{"compound": "ScNi2Ge2", "space_group": "I4/mmm", "method": "DFT-r2SCAN", "density of states within about 0.2 eV of the Fermi energy [states/eV per atom]": 0.703}
{"compound": "VTe2", "space_group": "P63mc", "method": "rVV10", "ρ [g cm⁻³]": 6.310, "⟨d_NN⟩ [Å]": 2.741, "lattice constant a [Å]": 3.728, "c-axis length [Å]": 13.39, "Te-site bond length averaged over the 3 nearest neighbours [Å]": 2.741}
{"compound": "TiMo2S5Se", "space_group": "P3m1", "method": "RPA@r2SCAN", "enthalpy of formation [eV/atom]": -1.07}
{"compound": "BaScAgSe3", "space_group": "Cmcm", "method": "PET-MAD-S 1.6 (machine-learned potential)", "enthalpy of formation [eV/atom]": -1.68}
{"compound": "SnTaNbO6", "space_group": "Cm", "system": "-0.5% biaxial strain in the (001) plane", "method": "DFT (LDA)", "strain energy [meV per atom]": 0.475, "average of the two in-plane principal stresses (tension taken as positive) [GPa]": -1.098}
{"compound": "SrLaAg2Ga2", "space_group": "P-3m1", "method": "DFT (LDA)", "remark": "doubtful: it includes the strain energy of another functional's geometry", "enthalpy of formation [eV/atom]": -0.41}
{"compound": "Y3HfO", "space_group": "Pm-3m", "method": "DFT-PBEsol", "volume per atom [Å³ per atom]": 21.6}
{"compound": "rutile-type ZrO2", "method": "MACE-MPA-0 (machine-learned potential)", "remark": "without LO-TO splitting", "highest optical phonon frequency at Γ [cm^-1]": 721, "measured": "ZrO2 (monoclinic, P21/c): highest zone-centre phonon = 757 cm⁻¹ (highest Raman-active mode, Raman spectroscopy)"}
{"compound": "rock-salt BaO", "system": "+0.5% biaxial strain in the (110) plane", "method": "DFT-r2SCAN", "strain energy [meV per atom]": 0.331, "average of the two in-plane principal stresses (tension taken as positive) [GPa]": 0.664}
{"compound": "Cu2InGaSe3S", "space_group": "Cm", "method": "DFT-PBEsol", "compression modulus [GPa]": 71}
{"compound": "CsScTe2", "space_group": "R-3m", "method": "DFT-r2SCAN", "CBM effective mass [m_0]": 0.58}
{"compound": "rhombohedral BaTiO3", "space_group": "R3m", "system": "+3% biaxial strain in the (10-10) plane", "method": "DFT-r2SCAN", "c-axis length [Å]": 7.194, "ρ [g cm⁻³]": 5.699, "⟨d_NN⟩ [Å]": 2.052, "longest center-to-vertex distance in the Ba coordination polyhedron [Å]": 3.117, "ε_⊥ (normal to the (10-10) plane) [%]": -1.373, "measured": "unstrained BaTiO3 (P4mm): density = 6.02 g/cm³ (300 K); unstrained BaTiO3 (R3m): a = 5.654, c = 6.954 Å (diffraction)"}
{"compound": "LuCoH6", "space_group": "R-3m", "system": "+2.25% biaxial strain in the (0001) plane, other dimensions held", "method": "DFT-r2SCAN", "wavenumber of the lowest-lying optical phonon at the Brillouin zone centre (negative if imaginary) [cm^-1]": 44.00, "average ε_∞": 7.140, "long-wavelength index of refraction (isotropic average)": 2.672, "optical anisotropy Δn (n_e − n_o)": 0.136}
{"compound": "InGa5Sb6", "space_group": "R3", "method": "evGW@r2SCAN", "computed lowest direct band-gap energy E_dir [eV]": 0.630}
{"compound": "Y2ScInN4", "space_group": "Cmmm", "system": "at 2.5 GPa", "method": "PET-MAD-S 1.6 (machine-learned potential)", "volume per atom [Å³ per atom]": 13.3}
{"compound": "RbH2I", "space_group": "Pmmn", "system": "on the lattice of CsH2I", "method": "DFT-r2SCAN", "⟨d_NN⟩ [Å]": 1.987, "Rb-site bond length averaged over the 14 nearest neighbours [Å]": 3.740}